First-principles data

Calculations on a neutral vacant F site (5-fold site) in F6 Ge1 Rb2 (P6_3mc) (36-atom simulation cell) with r2SCAN yield a theoretical largest eigenvalue gap in the neighborhood of the Fermi level of 3.511 eV and a theoretical energy separation between the highest filled and lowest empty states of 1.293 eV. With DD-RSH-CAM, we obtain for MgAg2SnSe4 (I-42m) a theoretical largest eigenvalue gap in the neighborhood of the Fermi level of 1.312 eV and a theoretical energy separation between the highest filled and lowest empty states of 1.312 eV. Calculations on As2 B5 Cu10 In5 S18 (P1) (near pair) with HSE06 yield a theoretical largest eigenvalue gap in the neighborhood of the Fermi level of 1.693 eV and a theoretical energy separation between the highest filled and lowest empty states of 0.101 eV. With HSE06, we obtain for ordered Hg0.6Zn0.4Te (Cm) a theoretical largest eigenvalue gap in the neighborhood of the Fermi level of 0.663 eV and a theoretical energy separation between the highest filled and lowest empty states of 0.663 eV. With TM, we obtain for As1 In1 S3 (Pnma) a theoretical largest eigenvalue gap in the neighborhood of the Fermi level of 0.970 eV and a theoretical energy separation between the highest filled and lowest empty states of 0.970 eV. With r2SCAN, we obtain for a neutral vacant Se site in Ag1 F1 Pb1 Se1 (P4/nmm) (32-atom simulation cell) a theoretical largest eigenvalue gap in the neighborhood of the Fermi level of 0.911 eV and a theoretical energy separation between the highest filled and lowest empty states of 0.911 eV. With TASK, we obtain for O3 Sn1 Sr1 (P2_1/m) a theoretical largest eigenvalue gap in the neighborhood of the Fermi level of 3.875 eV and a theoretical energy separation between the highest filled and lowest empty states of 3.875 eV. Measurements on O3 Sn1 Sr1 (Pnma) find a band gap of 4.1 eV. With TASK, we obtain for P1 Ru1 Se1 (P2_1/c) a theoretical largest eigenvalue gap in the neighborhood of the Fermi level of 0.346 eV and a theoretical energy separation between the highest filled and lowest empty states of 0.346 eV. Calculations on a neutral Al-on-In antisite defect (site 1 of 2) in Al3 Ga1 In2 P6 (C2) (36-atom simulation cell) with HSE06 yield a theoretical largest eigenvalue gap in the neighborhood of the Fermi level of 2.250 eV and a theoretical energy separation between the highest filled and lowest empty states of 2.250 eV. With evGW@r²SCAN, we obtain for α-AgGaO2 a theoretical largest eigenvalue gap in the neighborhood of the Fermi level of 2.451 eV and a theoretical energy separation between the highest filled and lowest empty states of 2.451 eV. Measurements on AgGaO2 (R-3m) find a band gap of 2.5 eV (3-layer polytype, powder, diffuse reflectance). Calculations on a neutral Au-on-Cs antisite defect (site 1 of 3) in ordered Cs1.5Rb0.5AuP (Pm) (32-atom simulation cell) with PBEsol yield a theoretical largest eigenvalue gap in the neighborhood of the Fermi level of 0.799 eV and a theoretical energy separation between the highest filled and lowest empty states of 0.799 eV. Calculations on a substitutional Se impurity at the Cl site in Cl6 Cs1 Sn1 Y1 (P312) (16.7% Se doping) with r²SCAN0 yield a theoretical largest eigenvalue gap in the neighborhood of the Fermi level of 2.766 eV, a theoretical energy separation between the highest filled and lowest empty states of 1.808 eV, a total spin magnetic moment of the cell of 1 μB and a maximum site-projected spin moment of 0.265 μB. With HSE06, we obtain for a substitutional Cl impurity at the S site (site 5 of 8) in ordered Cd0.125Hg0.25Zn0.625S (P3m1) (1 in every 24 substituted) a theoretical largest eigenvalue gap in the neighborhood of the Fermi level of 1.091 eV and a theoretical energy separation between the highest filled and lowest empty states of 0.000 eV. With HSE06, we obtain for I4 S1 Tl6 (P4/mnc) a theoretical largest eigenvalue gap in the neighborhood of the Fermi level of 2.232 eV and a theoretical energy separation between the highest filled and lowest empty states of 2.232 eV. Measurements on it find a band gap of 2.04 eV (direct). With LDA, we obtain for a substitutional Al impurity at the Ga site (site 1 of 2) in Ga6 In1 P7 (R3) (16.7% Al doping) a theoretical largest eigenvalue gap in the neighborhood of the Fermi level of 1.538 eV and a theoretical energy separation between the highest filled and lowest empty states of 1.538 eV. With DD-PBE0, we obtain for wurtzite MgTe a theoretical largest eigenvalue gap in the neighborhood of the Fermi level of 3.726 eV and a theoretical energy separation between the highest filled and lowest empty states of 3.726 eV. In the lab, MgTe (P63mc) shows a band gap of 3.49 eV (β, wurtzite, direct). Calculations on Pb2Sn3HgS6 (P1) with SCAN0 (remark: doubtful) yield a theoretical largest eigenvalue gap in the neighborhood of the Fermi level of 1.311 eV and a theoretical energy separation between the highest filled and lowest empty states of 1.311 eV. Calculations on Ti substituting for Y in delafossite YCuO2 (R-3m) (1 in 7) with HSE06 (remark: doubtful) yield a theoretical largest eigenvalue gap in the neighborhood of the Fermi level of 2.376 eV. Experiment gives undoped YCuO2 (phase not stated) an optical gap of 3.5 eV. With r²SCANh, we obtain for a substitutional In impurity at the Ge site in Ge1 Ni2 O4 (I4_1/amd) (1 in every 4 substituted) a theoretical largest eigenvalue gap in the neighborhood of the Fermi level of 1.987 eV, a theoretical energy separation between the highest filled and lowest empty states of 0.000 eV, a total spin magnetic moment of the cell of 15 μB and a maximum site-projected spin moment of 1.692 μB. With r²SCAN0, we obtain for a neutral Ga-on-In antisite (site 1 of 2) in In2GaAl5N8 (Cm) (32-atom cell) a theoretical largest eigenvalue gap in the neighborhood of the Fermi level of 4.366 eV and a theoretical energy separation between the highest filled and lowest empty states of 4.366 eV. With HISS, we obtain for P substituting for As (next to 2 Si) in Ba3Si2As4 (C2/c) (1 in 16) a theoretical largest eigenvalue gap in the neighborhood of the Fermi level of 1.526 eV and a theoretical energy separation between the highest filled and lowest empty states of 1.526 eV. With HSE06, we obtain for a substitutional Co impurity at the Cd site in stannite-type Cu2CdSiTe4 (1 in every 4 substituted) a theoretical largest eigenvalue gap in the neighborhood of the Fermi level of 1.153 eV, a theoretical energy separation between the highest filled and lowest empty states of 1.153 eV, a total spin magnetic moment of the cell of 3 μB and a maximum site-projected spin moment of 2.608 μB. Calculations on H substituting for O in scheelite-type SrMoO4 (I41/a) (12.5% H) with HSE06 yield a theoretical largest eigenvalue gap in the neighborhood of the Fermi level of 2.845 eV, a theoretical energy separation between the highest filled and lowest empty states of 2.321 eV and a total spin magnetic moment of the cell of 1 μB. With optB86b-vdW, we obtain for ilmenite-type ZnSiO3 (R-3) a theoretical largest eigenvalue gap in the neighborhood of the Fermi level of 4.043 eV and a theoretical energy separation between the highest filled and lowest empty states of 4.043 eV.